Simulation summary

* NiCoIr6 in C2/m, no. 12, magnetic configuration: parallel: SOGGA volume per atom 13.1 Å3/atom
* SnCu2S2Te in Imm2, no. 44: PET-OMat-S (machine-learned potential) volume per atom 23.1 Å3/atom
* C6H8N2 in P21/c, no. 14, at 4.5 GPa: rVV10 volume per atom 7.2 Å3/atom; vs measured: C6H8N2 (P21/c) at ambient pressure: volume 9.54 Å³/atom (183 K, diffraction)
* SnRh2Ba in P63/mmc, no. 194: hybrid DFT (HSE06) volume per atom 24.5 Å3/atom
* ReAg2F6 in P-3m1, no. 164: DFT-PBEsol volume per atom 13.0 Å3/atom
* NiAu3W in C2/c, no. 15: EAM (force field) volume per atom 16.1 Å3/atom
* Cd2Al2Te4Se in P-3m1: rev-vdW-DF2 volume per atom 29.9 Å3/atom
* Sn3Ga3Cu4 in P3m1, no. 156: MACE-MPA-0 (machine-learned potential) volume per atom 18.9 Å3/atom
* Sr10N4SeS3 in P1, no. 1, ε_biax = -1% in the (010) plane: hybrid DFT (HSE06) volume per atom 25.0 Å3/atom
* Pt2SnTiS8 in C2/m, no. 12: GFN1-xTB (tight binding) volume per atom 19.0 Å3/atom
* C3H9Br2IS in C2/c, at 4 GPa: r2SCAN+SOC volume per atom 12.2 Å3/atom; vs measured: C3H9Br2IS (C2/c) at ambient pressure: volume 15.46 Å³/atom (293 K, diffraction)
* GaCo4Fe8Ge3 in P-43m, no. 215: hybrid DFT (HSE06) volume per atom 12.2 Å3/atom
* CdSnAs2 in Amm2: DFT (r2SCAN) volume per atom 28.7 Å3/atom
* SnInPd in P4mm, no. 99, at 4 GPa: SevenNet-l3i5 (machine-learned potential) volume per atom 20.8 Å3/atom
* AgCNSe in Pnnm, no. 58: DFT (r2SCAN) volume per atom 22.3 Å3/atom
* Co2Fe5Mn in I4/mmm, no. 139: DFT-PBEsol volume per atom 10.9 Å3/atom
* Hg4Mg2SeTe5 in Cm: DFT-PBEsol volume per atom 33.0 Å3/atom
* Ge2TeS3 in C2: PET-OMat-S+D3(BJ) (machine-learned potential) volume per atom 25.7 Å3/atom
* Al4Si2SeS in C2, no. 5: DFT-PBEsol volume per atom 22.4 Å3/atom
* CuPd5 in Cmmm, no. 65: MEAM (force field) volume per atom 14.1 Å3/atom
* β-GaS, under uniaxial strain of -0.75% in the [11-20] direction: HSE06+D3 volume per atom 21.9 Å3/atom; vs measured: unstrained GaS (P63/mmc): volume 21.57 Å³/atom (diffraction)
* VZr2Hf3N6 in P3m1, no. 156, ε_biax = +2% in the (0001) plane: HISS volume per atom 11.5 Å3/atom
* HgZn2Cd2STe4 in P1, P1 order with 50% unlike pairs: Stillinger-Weber (force field) volume per atom 29.5 Å3/atom
* CGa4Cl6O in R3m, no. 160, at 1 GPa: PET-OMAD-S+D3(BJ) (machine-learned potential) volume per atom 22.7 Å3/atom
* ZnCoSr3O6 in R-3c, no. 167, collinear AFM, moments changing sign from one (0001) plane to the next: DFT-PBEsol volume per atom 12.7 Å3/atom; vs measured: ZnCoSr3O6 (R-3c): volume 13.04 Å³/atom (295 K, diffraction)
* Rb2Se5 in C2/m: hybrid DFT (HSE06) volume per atom 32.3 Å3/atom; vs measured: Rb2Se5 (P212121): volume 32.22 Å³/atom (diffraction)
* InB2P2Sb in P3m1: PET-OMAD-S (machine-learned potential) volume per atom 17.8 Å3/atom
* Cu8V in I4/mmm, no. 139: PET-OMat-S (machine-learned potential) (remark: not the ground state) volume per atom 12.2 Å3/atom
* Al2Cu2PtIrTi2 in P-4m2, no. 115: DFT (r2SCAN) volume per atom 14.1 Å3/atom
* VInO4-V, ε_biax = +2.4% in the (001) plane: DFT (r2SCAN) volume per atom 11.3 Å3/atom; vs measured: unstrained VInO4 (Cmcm): volume 13.53 Å³/atom (diffraction)
* CrTe2 in Pnnm, no. 58, ε_biax = -1% in the (001) plane: MACE-MPA-0 (machine-learned potential) (remark: not the ground state) volume per atom 25.5 Å3/atom
* Ru3HfC in Pm-3m, no. 221: SevenNet-l3i5 (machine-learned potential) volume per atom 13.6 Å3/atom